DFT results

crystal; symmetry; case; functional; atomic volume [Å^3/atom]; measured
YPbPTe; P4/mmm; -; GGA-PBE; 29; -
BAs; Fm-3m; -; GFN1-xTB (tight binding); 11; BAs (F-43m): volume = 13.63 Å³/atom (diffraction)
NiCu; #221; -; revPBE; 12; -
Mo6GaP; Pm-3; -; GGA-PBE; 15; -
titanium dioxide-B; -; -; MACE-MPA-0 (machine-learned potential); 12; TiO2 (P42/mnm): volume = 10.41 Å³/atom (diffraction)
Bi8Se3Te; #156; -; PBE+D3(BJ); 31; -
Al3SbAs2; P3m1; -4.5% biaxial strain in the (0001) plane; PBEsol+D3; 23; -
HfTiOs2As2; #38; -1% biaxial strain in the (100) plane; DFT-LDA; 15; -
In2GaP3; Imm2; -; r²SCAN; 24; -
Cu2NiSn; F-43m; at 5 GPa; GGA-PBE; 13; Cu2NiSn (Fm-3m) at ambient pressure: volume = 13.26 Å³/atom (diffraction)
Sr2HfSnO6; #83; +0.8% uniaxial strain along [100]; SevenNet-0 (machine-learned potential); 14; -
KAgO; R3m; -; MACE-MPA-0 (machine-learned potential); 21; KAgO (I-4m2): volume = 22.20 Å³/atom (diffraction)
PdCuNiSn; #25; -; PET-OMat-S (machine-learned potential); 15; -
rutile GeO2; P42/mnm; -; PW91; 10; volume = 9.23 Å³/atom (diffraction)
WPtPd; #44; -2.4% biaxial strain in the (001) plane; PET-OMAD-S (machine-learned potential); 14; -
ScBiO3; Cm; -; GGA-PBE; 14; ScBiO3 (C2): volume = 13.73 Å³/atom (diffraction)
Sc2GaAlN4; #123; -; GGA-PBEsol; 10; -
SnGeSi2O8; #1; -; GGA-PBE; 17; -
NiAgCu2; #166; -; EAM (force field); 13; -
MgZn3S4; #221; -; SevenNet-0 (machine-learned potential); 17; -
Zr3NiSi4; Pm; -; SevenNet-0 (machine-learned potential); 17; -
NbW3Se8; #187; +1% biaxial strain in the (0001) plane; r²SCAN+rVV10; 21; -
MgZnSe2; P3m1; -; PET-OMat-S (machine-learned potential); 25; -
ScSbGe2Te2; #99; -; PET-MAD-S 1.6 (machine-learned potential); 24; -
BaCdMgTeO6; #216; -; SevenNet-0 (machine-learned potential); 13; -
MnFe2Ge; #166; +3% biaxial strain in the (0001) plane; SevenNet-0 (machine-learned potential); 12; -
Cd7S6Se; #160; -; PW91; 27; -
BiRuO3; #99; at 10 GPa; rev-vdW-DF2; 12; -
GaNbS4; #10; -1% biaxial strain in the (100) plane; PET-OMAD-S+D3(BJ) (machine-learned potential); 18; -
YGaN2; #115; -1.5% uniaxial strain along [001]; PET-OMAD-S (machine-learned potential); 14; -
GaSc3O6; #146; -; DFT-LDA; 11; -
TaW2; #69; +0.75% biaxial strain in the (001) plane; r²SCAN; 17; -